VPd2 (Immm) / PET-MAD-S 1.6 (machine-learned potential) / wavenumber of the lowest-lying optical phonon at the Brillouin zone centre (negative if imaginary) 134.1 cm^-1
Ca3Zn3BiAs2H3 (No. 146) / PET-OMat-S (machine-learned potential) / C44 29.15 GPa / polycrystalline Poisson's ratio ν (Hill average) 0.259 / longitudinal sound speed in the polycrystalline material 4.036 km/s / transverse elastic wave velocity in the polycrystal 2.301 km/s / elastic-constant Debye temperature T_D 287.0 K
ordered MgHfAs0.5P1.5 (No. 6), 3 GPa / MACE-MPA-0 (machine-learned potential) / wavenumber of the lowest-lying optical phonon at the Brillouin zone centre (negative if imaginary) 60.16 cm^-1
Zr3Au (No. 123) / LDA+SOC / computed band-gap energy 0.0 eV [lab value: Zr3Au (Pm-3n): band gap 0 eV (a metal, no gap)]
LiHfPtAl (F-43m) / HSE06 / computed minimum direct band gap 2.590 eV / hole effective mass (harmonic mean over directions) 0.663 m0 / Hill shear modulus 91.25 GPa / aggregate Young's modulus Y (VRH) 227.6 GPa / C11 229.6 GPa / C12 110.1 GPa
ScLi2Sb (P4/mmm), on the lattice of ScAg2Sb / rev-vdW-DF2 / density of states within about 0.2 eV of the Fermi energy 0.331 states/eV per atom / ⟨v_F⟩ 3.914 10⁵ m/s
FeNiZn2 (No. 123) / HSE06 / density of states within about 0.2 eV of the Fermi energy 0.363 states/eV per atom / spin polarization near the Fermi level -33.30 % / maximum local spin moment 3.206 Bohr magnetons
TiFeIrIn (No. 216) / PBEsol / computed band-gap energy 0.0 eV
Rb2KZrOF5 (No. 107) / AM05 / enthalpy of formation -3.2 eV atom⁻¹
LiMgLaPd2 (No. 119) / PBEsol / density of states within about 0.2 eV of the Fermi energy 0.483 states/eV per atom / Hill shear modulus 20.06 GPa / aggregate Young's modulus Y (VRH) 54.78 GPa / C11 90.45 GPa / C12 54.24 GPa / C13 54.21 GPa
MoAl7 (P2/m) / r2SCAN / mass density 3.787 g/cm³ / mean distance to the closest neighbouring atom 2.759 Å / a 4.834 Å / unit-cell parameter b 2.806 Å / length of lattice vector c 9.314 Å / interaxial angle β in the conventional cell 98.77 degrees
SrMgPtGe2 (I-4m2), +0.75% biaxial strain in the (001) plane / HSE12 (remark: without LO-TO splitting) / highest-frequency Γ mode without LO–TO splitting 286 cm^-1
C2F6S (No. 11), 1 GPa / r2SCAN+rVV10 / atomic volume 12 Å^3/atom
Ca3ZnAl3Ga2 (No. 189) / r2SCAN / phonon-limited basal-plane resistivity at 300 K 51.58 uOhm cm / phonon-limited electrical resistivity ρ_c at 300 K 25.82 uOhm cm / electron-phonon coupling parameter 0.362 / electron mean free path at 300 K 6.823 nm
TiAl3-type Pd3In (No. 139) / AM05 / atomic volume 16 Å^3/atom
CaC4S4 (No. 141) / HSE06 / computed band-gap energy 2.4 eV
CaBi2 (No. 63) / PBEsol / wavenumber of the lowest-lying optical phonon at the Brillouin zone centre (negative if imaginary) 30.61 cm^-1
InAl4SbAs4 (Imm2) / AM05 / hole effective mass (harmonic mean over directions) 0.190 m0
Mo6SiAs (No. 200) / BLYP / atomic volume 16 Å^3/atom
Zr3Sc3Ru2Pd4 (I4/mmm), +1.6% biaxial strain in the (110) plane, other dimensions held / r2SCAN / density of states within about 0.4 eV of the Fermi energy 0.649 states/eV per atom / elastic strain energy 9.354 meV per atom / avg. in-plane stress (+ = tension) 4.978 GPa
BeZnSi2Bi4 (I-4) / PBEsol / Hill shear modulus 25.18 GPa / aggregate Young's modulus Y (VRH) 64.39 GPa / C11 71.06 GPa / C12 37.19 GPa / C13 36.73 GPa / C33 72.65 GPa
Ca2PtO4 (No. 74) / r2SCAN / atomic volume 14 Å^3/atom
Rb2PdSeS (No. 12) / HSE06 / computed band-gap energy 2.1 eV
VMoS2Se2 (P-6m2) / r2SCAN+rVV10 / atomic volume 19 Å^3/atom